Calculated properties

At the DFT-r2SCAN level, orthorhombic RuWO4 (Cmmm) (superlattice with a 1 + 1 repeat) shows a formation enthalpy of -1.70 eV/atom.
According to DFT-PBEsol, orthorhombic YLuBiO2 (Cmmm) (superlattice with a 1 + 1 repeat) has a formation enthalpy of -2.75 eV/atom.
According to DFT-HSE06, cubic Nb3Sn has a formation enthalpy of -0.26 eV/atom. Measurements on NbSn0.3333 (alloy, Pm-3n) find a formation enthalpy of -21.59 kJ/mol (298 K, Knudsen effusion mass spectrometry at high temperature).
At the DFT (LDA) level, Hf2Ge (I4/mcm) shows a formation enthalpy of -0.72 eV/atom.
At the DFT-r2SCAN level, In4AlBP2Bi4 (C222) (1 + 1 superlattice) shows a formation enthalpy of 0.07 eV/atom.
According to DFT-PBEsol, orthorhombic Al2SbAs (Cmmm) (superlattice with a 1 + 1 repeat) has a formation enthalpy of -0.19 eV/atom.
At the PET-MAD-S 1.6 (machine-learned potential) level, orthorhombic Mo2SiGe3 (Amm2) shows a formation enthalpy of -0.16 eV/atom.
At the DFT-r2SCAN level, tetragonal Fe2RuRhPt2 (P4mm) (superlattice with a 1 + 1 repeat) (remark: not the ground state; doubtful) shows a formation enthalpy of -0.10 eV/atom.
At the TPSS level, tetragonal Y3PSb2 (I4/mmm) (remark: doubtful: it includes the strain energy of another functional's geometry) shows a formation enthalpy of -1.35 eV/atom.
According to DFT-PBEsol, tetragonal Ni2AgPb (I4/mmm) has a formation enthalpy of 0.16 eV/atom.
At the PET-OMat-S (machine-learned potential) level, trigonal HfRh2AsP (P3m1) (superlattice with a 1 + 1 repeat) shows a formation enthalpy of -0.77 eV/atom.
According to vdW-DF3-opt1, monoclinic WIr2 (C2/m) (remark: doubtful: it includes the strain energy of another functional's geometry) has a formation enthalpy of -0.24 eV/atom.
At the MACE-MPA-0 (machine-learned potential) level, monoclinic MnFeCo2Ge2 (P21/c) (superlattice with a 2 + 2 repeat) shows a formation enthalpy of -0.16 eV/atom.
According to DFT-r2SCAN, tetragonal BaCa2Mg (P4mm) has a formation enthalpy of -0.02 eV/atom.
At the DFT-r2SCAN level, monoclinic PdAuIn3 (P2/m) (superlattice with a 1 + 1 repeat) shows a formation enthalpy of -0.37 eV/atom.
At the DFT-PBEsol level, tetragonal CuAuSn (I4/mmm) shows a formation enthalpy of -0.12 eV/atom.
At the DFT-r2SCAN level, Ti3Al (P63/mmc) shows a formation enthalpy of -0.31 eV/atom. Experiment gives Ti3Al (P63/mmc) a formation enthalpy of -101.2 kJ/mol (from fcc Al and alpha-Ti).
According to MACE-MPA-0 (machine-learned potential), trigonal Pb2H2O2ClBr (P3m1) has a formation enthalpy of -1.25 eV/atom.
According to DFT-PBEsol, CsCdBr3 (P63/mmc) has a formation enthalpy of -1.40 eV/atom. Experiment gives it a formation enthalpy of -743 kJ/mol (powder, 298.1 K, solution calorimetry).
At the DFT-PBEsol level, monoclinic Co4NiPt (P21/m) (superlattice with a 4 + 4 repeat) shows a formation enthalpy of -0.02 eV/atom.
At the DFT-r2SCAN level, tetragonal Ca2LiCdGa6 (P-4m2) (superlattice with a 1 + 1 repeat) shows a formation enthalpy of -0.43 eV/atom.
At the DFT-r2SCAN level, cubic LiNbRuPb (F-43m) shows a formation enthalpy of -0.18 eV/atom.
According to LAK, Ti2Ni (I4/mmm) (remark: doubtful: it includes the strain energy of another functional's geometry) has a formation enthalpy of -0.22 eV/atom. Measurements on Ti2Ni (cubic, Fd-3m) find a formation enthalpy of -80.8 kJ/mol (298 K).
At the DFT-r2SCAN level, NaCuMnTe2 (P3m1) shows a formation enthalpy of -0.61 eV/atom.